Ta<sub>2</sub>CoAu (P4/nmm, No. 129) by r²SCAN => formation enthalpy -0.09 eV per atom
CsPt2CuSi (I4mm) by r²SCAN => cell volume per atom 24.4 Å³ per atom
LuCu<sub>3</sub>O<sub>6</sub> (001) (C2/m, No. 12), slab: large by the study of adsorption in HSE06 (starting from r2SCAN's structures) => HSE06 adsorption energy of OH 1.54 eV
Pb<sub>2</sub>CuNb<sub>3</sub>O<sub>10</sub> (I4<sub>1</sub>/amd, No. 141) by r²SCAN => formation enthalpy -2.27 eV per atom
PbCdBr4 (P2/c), (001) surface by r2SCAN+rVV10 (remark: perhaps lowered by a distortion) => E<sub>surf</sub> 0.24 J/m²
LiReO<sub>4</sub> (P-1, No. 2) by r²SCAN => cell volume per atom 13.5 Å³ per atom
Y<sub>2</sub>WO<sub>6</sub> (P4<sub>2</sub>/mnm, No. 136) by r²SCAN => bulk modulus B<sub>0</sub> 176 GPa
RbHf2W3N6 (P-6m2) by r²SCAN => formation enthalpy -0.70 eV per atom
TlAuS<sub>2</sub> (P4bm, No. 100) by r²SCAN => computed lowest direct bandgap 0.78 eV, computed band-gap energy (incl. SOC) 0.10 eV
Mg<sub>3</sub>NiTi<sub>4</sub>O<sub>12</sub> (01-12) (R-3, No. 148) by r²SCAN => IP 6.58 eV
GdAg<sub>16</sub>Al<sub>7</sub>B<sub>8</sub>O<sub>32</sub> (I-4, No. 82) by r²SCAN => cell volume per atom 11.1 Å³ per atom
CaAl<sub>3</sub> (30-31) (P6<sub>3</sub>/mmc, No. 194) by r²SCAN => work function 3.34 eV
BaLaSiO<sub>3</sub>N (P2<sub>1</sub>2<sub>1</sub>2<sub>1</sub>, No. 19) by r2SCAN+U ΔSCF, scaled to measurement => estimated position of the lowest-energy 4f–5d absorption of trivalent cerium 3.06 eV
La<sub>2</sub>Pd<sub>2</sub>O<sub>7</sub> (Fd-3m, No. 227) by r²SCAN => ρ 6.90 g/cm³, energy above the lowest-energy combination of other phases -33 meV/atom, cohesive energy per atom 5.29 eV per atom
Rb<sub>2</sub>BiInS<sub>4</sub> (P2/c, No. 13) by the study of doping limits (r2SCAN+rVV10, against HSE06's band edges) => p-type doping limit above the VBM 0.28 eV, depth of the n-type pinning level below the bottom of the conduction band 0.82 eV, higher of the two doping limits, each measured into the gap from its band edge 0.82 eV
Ir2Si3S3 (R-3) by r2SCAN+rVV10 => ρ 6.93 g/cm³, energy above the lowest-energy combination of other phases -1 meV/atom, cohesive energy per atom 5.59 eV per atom
B11 TiAu (P4/nmm) by r²SCAN => bulk modulus B<sub>0</sub> 156 GPa
NaLa<sub>23</sub>V<sub>7</sub>O<sub>44</sub>(PO<sub>4</sub>) (P1, No. 1) by HSE => computed band gap 2.60 eV
realgar (As<sub>4</sub>S<sub>4</sub>) (P2<sub>1</sub>/c, No. 14) by optB86b-vdW => magnetic moment 0.00 Bohr magnetons per atom
rhombohedral Lu4SbAs3 (R-3m) by r2SCAN+rVV10 => magnetic moment 0.00 Bohr magnetons per atom
chalcopyrite LiGaTe<sub>2</sub> (I-42d, No. 122) by first-order quasi-harmonic phonons in HSE06 (with r2SCAN's k-mesh correction) => HSE06 share of the thermal expansion from γ > 0 modes offset by γ < 0 modes at room temperature 10 %, linear thermal expansion coefficient along the a axis at room temperature (HSE06) 19.1 10⁻⁶/K, HSE06 linear thermal expansivity parallel to b at room temperature 19.1 10⁻⁶/K, HSE06 α<sub>c</sub> at room temperature -1.7 10⁻⁶/K, lowest eigenvalue of the HSE06 thermal expansion tensor α<sub>ij</sub> at room temperature -1.7 10⁻⁶/K, highest linear CTE in any direction at room temperature from HSE06 19.1 10⁻⁶/K [observed: linear thermal expansion coefficient 19.1 10⁻⁶/K (chalcopyrite, in the basal plane, 303 to 563 K, variable-temperature powder XRD), linear thermal expansion coefficient -8.6 10⁻⁶/K (chalcopyrite, along c, 303 to 563 K, variable-temperature powder XRD)]
La<sub>3</sub>MgGa<sub>3</sub>Ge<sub>2</sub>O<sub>14</sub> (P321, No. 150) by r²SCAN => computed band gap 3.99 eV
BaGdO3 (R-3c) by r²SCAN => formation enthalpy -2.94 eV per atom
Cs<sub>4</sub>MgIn<sub>2</sub>As<sub>4</sub> (Pccm, No. 49) by r²SCAN => ρ 4.35 g/cm³, energy above the lowest-energy combination of other phases 21 meV/atom, cohesive energy per atom 2.54 eV per atom
Ba3Ca4H12Br2 (P-6) by r²SCAN => magnetic moment 0.00 Bohr magnetons per atom
TiGeTe (001) (P4/nmm, No. 129), slab: large by the study of adsorption in BEEF-vdW (on RPBE's structures) => BEEF-vdW error estimate for E<sub>ads</sub>(Cl) 0.14 eV
scheelite-type LuVO<sub>4</sub>, ion: H, by: interstitial, directions: 3 by a search for hops corrected in HSE06 (with a learned potential, which alone relaxed some or all structures) => energy barrier for interstitial hydrogen migration in three dimensions with the HSE06 hybrid functional 0.60 eV
NaHoO<sub>2</sub> (R-3m, No. 166) by r²SCAN => STH binding energy 0.52 eV, hole polaron level depth (ε<sub>pol</sub> − E<sub>VBM</sub>) 1.52 eV
HfTi<sub>2</sub>AlN (Cmcm, No. 63) by HSE => computed band gap 0.00 eV
Ca<sub>2</sub>PdC<sub>6</sub> (P-6m2, No. 187) by r²SCAN => magnetic moment 0.00 Bohr magnetons per atom
Na<sub>3</sub>As (P6<sub>3</sub>cm, No. 185) by HSE => cell volume per atom 24.9 Å³ per atom [observed: Na3As (P63/mmc): volume 25.17 Å³/atom (diffraction)]
LaYSe<sub>2</sub>F<sub>2</sub> (01-12) (R-3m, No. 166) by r2SCAN+rVV10 => IP 5.89 eV